Simulation summary

rocksalt PbSe (space group Fm-3m), at 1.5 GPa | GGA-PBE | average volume per atom: 29.0 Å^3/atom; vs measured: PbSe (Fm-3m) at ambient pressure: volume = 28.67 Å³/atom (298 K, diffraction)